2H-SnS2 (P-3m1, trigonal) by DFT-LDA => calculated energy gap 1.0 eV [expt.: band gap 2.17 eV]
Ni3Fe, (111)-oriented film, approx. thickness 10 Å, Pt instead of the outermost Ni by GGA-PBEsol => calculated energy gap 0.0 eV
CeSn3 (1 1 1) (Pm-3m, cubic), thickness t = 10.9 Å by r2SCAN+D3(BJ) => calculated energy gap 0.0 eV [expt.: bulk CeSn3 (AuCu3 type, Pm-3m): band gap 0 eV (a metal, no gap)]
Ga2Al2P3Cl3, (100)-oriented film, ~10 Å thick, indexed on the ordered crystal's axes, outermost P replaced by N by HSE06@PBE => calculated energy gap 3.0 eV
CdHgSTe (11-20) (P3m1, trigonal), thickness t = 4.4 Å by GGA-PBEsol => calculated energy gap 2.0 eV
BiVC2 (P3m1, trigonal) by vdW-DF-cx => calculated energy gap 0.0 eV
TlGeF3 (P2_1/m, monoclinic), 2D sheet, N = 2 layers by HSE06@PBE => calculated energy gap 4.4 eV
Bi2Se (P-3m1), (10-10) surface, 3.6 Å film by GGA-PBEsol => calculated energy gap 0.0 eV
GaAl5Sb6 (Pmm2, orthorhombic) by HSE06@PBE => calculated energy gap 1.5 eV
ScNbAl2Sb2 (Pm, monoclinic) by r²SCAN => calculated energy gap 0.0 eV
GeSiO4 (0 1 0) (Pc, monoclinic), thickness t = 15.3 Å by HSE06@PBE => calculated energy gap 3.4 eV
MoP2 (Cmc2_1, orthorhombic) by DFT-LDA => calculated energy gap 0.0 eV [expt.: band gap 0 eV (orthorhombic Cmc21, metallic, no gap)]
germanane (GeH) (P-3m1, trigonal), 2D sheet, N = 3 layers by DFT-LDA => calculated energy gap 1.0 eV
HfZrTi2O8 (Imm2, orthorhombic) by GGA-PBE => calculated energy gap 2.3 eV
Al4PAs2Sb (0 1 0) (Cm, monoclinic), thickness t = 10.2 Å by optB88-vdW => calculated energy gap 1.0 eV
SiO2 (0 1 0) (Cc, monoclinic), thickness t = 8.7 Å by HSE06@PBE => calculated energy gap 3.7 eV [expt.: SiO2 (P3221): optical gap 8.5 eV (the onset of absorption, not the exciton's peak, at 80 K, by optical absorption, on a single crystal)]
TiWSi4 (1 1 0) (F222, orthorhombic), thickness t = 8.2 Å by GGA-PBE => calculated energy gap 0.0 eV
ScAlN2 (P3m1, trigonal) by GGA-PBEsol => calculated energy gap 3.3 eV
BiCuSeO (1 0 0) (P4/nmm, tetragonal), thickness t = 7.9 Å by GGA-PBE => calculated energy gap 0.5 eV [expt.: bulk BiCuSeO (tetragonal ZrCuSiAs type, P4/nmm): band gap 0.8 eV (powder, 300 K, UV-Vis diffuse reflectance)]
SnGeO4 (1 0 0) (P-42_1m, tetragonal), thickness t = 9.2 Å by PBE0@PBE => calculated energy gap 4.0 eV
Cd5S4Se (1 0 0) (Imm2, orthorhombic), thickness t = 6.2 Å by HSE06@PBE => calculated energy gap 2.5 eV
LiBiO3 (R-3c, rhombohedral) by SCAN => calculated energy gap 0.7 eV [expt.: LiBiO3 (Pccn): optical gap 1.7 eV (diffuse reflectance)]
In2Al5Ga3Sb10 (Pm, monoclinic) by B3LYP => calculated energy gap 1.3 eV
HfTiS4 (P2/m, monoclinic), 2D sheet, 1 ML by DFT-LDA => calculated energy gap 0.3 eV